Computed values

| Formula | Symmetry | System | Functional | V/N [Å³/atom] | lab value |
|---|---|---|---|---|---|
| Cs5CuO2Te | P4/mmm | - | GGA-PBEsol | 36 | - |
| Sb2B3N5 | I-4m2 | - | GGA-PBEsol | 9 | - |
| YCrPt6 | P4/mmm | - | GGA-PBEsol | 16 | - |
| Ti2Co8NiGa | P3m1 | - | MACE-MPA-0 (machine-learned potential) | 12 | - |
| AgCuAl2S4 | I-42m | (001) in-plane biaxial strain of +1% | SevenNet-l3i5 (machine-learned potential) | 20 | - |
| AgLi2IrH6 | P-3m1 | (0001) in-plane biaxial strain of -0.5% | PET-MAD-S 1.6+D3(BJ) (machine-learned potential) | 10 | - |
| Co2Al3 | I4/mmm | at 4.5 GPa | LDA | 11 | - |
| C6H16O14 | P-1 | (001) in-plane biaxial strain of -1.5% | PET-MAD-S 1.6+D3(BJ) (machine-learned potential) | 7 | unstrained C6H16O14 (P-1): volume 7.50 Å³/atom (295 K, diffraction) |
| LiH3NBr | P21 | - | MACE-MPA-0+D3(BJ) (machine-learned potential) | 13 | - |
| Sc5RhPd4 | P4/mmm | (100) in-plane biaxial strain of -1% | GGA-PBEsol | 17 | - |
| LaYAg3Zn | Cm | (100) in-plane biaxial strain of -1% | SevenNet-l3i5 (machine-learned potential) | 23 | - |
| BaZrF6 | Fm-3m | (110) in-plane biaxial strain of -1.5% | r²SCAN | 24 | unstrained BaZrF6 (Cmme): volume 15.02 Å³/atom (293 K, diffraction) |
| A-type Y2O3 | P-3m1 | -2.4% uniaxial strain along [1-100] | HSE | 13 | unstrained Y2O3 (Ia-3): volume 14.87 Å³/atom (diffraction) |
| Nb3Al | P4/mmm | - | GGA-PBEsol | 17 | - |
| ZrPd2Si3 | I4/mmm | - | r²SCAN | 16 | - |
| NaLiGeTeO6 | R3 | +2% biaxial strain in the (0001) plane | r²SCAN | 12 | - |
| Nb6Cr2Sn | Imm2 | +1.5% biaxial strain in the (001) plane | r²SCAN | 17 | - |
| TaNb2Ni2Al7 | Cm | - | MACE-MPA-0 (machine-learned potential) | 15 | - |
| YIn4 | P21/m | - | GGA-PBEsol | 24 | - |
| BiInSe2Te | R-3m | - | rev-vdW-DF2 | 29 | - |
| Rb2UO4 | I4/mmm | - | r²SCAN | 19 | - |
| CdHgZn3Te5 | R3m | - | LDA | 30 | - |
| BaSrCuP2 | Cmc21 | - | SevenNet-l3i5 (machine-learned potential) | 27 | - |
| LuAgP2 | P4/nmm | - | HSE | 18 | - |
| MgPt2 | Pnma | - | HSE | 15 | - |
| Sc2CoAs | Amm2 | -1.2% biaxial strain in the (010) plane | HSE | 17 | - |
| octafluoronaphthalene (C10F8) | - | at 0.5 GPa | PET-OMat-S+D3(BJ) (machine-learned potential) | 12 | C10F8 (P21/c) at ambient pressure: volume 11.76 Å³/atom (100 K, diffraction) |
| Co5Pd2Ni5 | C2/m | (010) in-plane biaxial strain of -2% | EAM (force field) | 12 | - |
| Mn3Sn | P63/mmc | - | GGA-PBEsol | 13 | - |
| Sc2S3 | Fddd | - | r²SCAN | 21 | - |
| Lu2Ni2O7 | Fd-3m | - | r²SCAN | 10 | - |
| Zr4SnC2Se | P-6m2 | -1.5% biaxial strain in the (0001) plane | r²SCAN | 17 | - |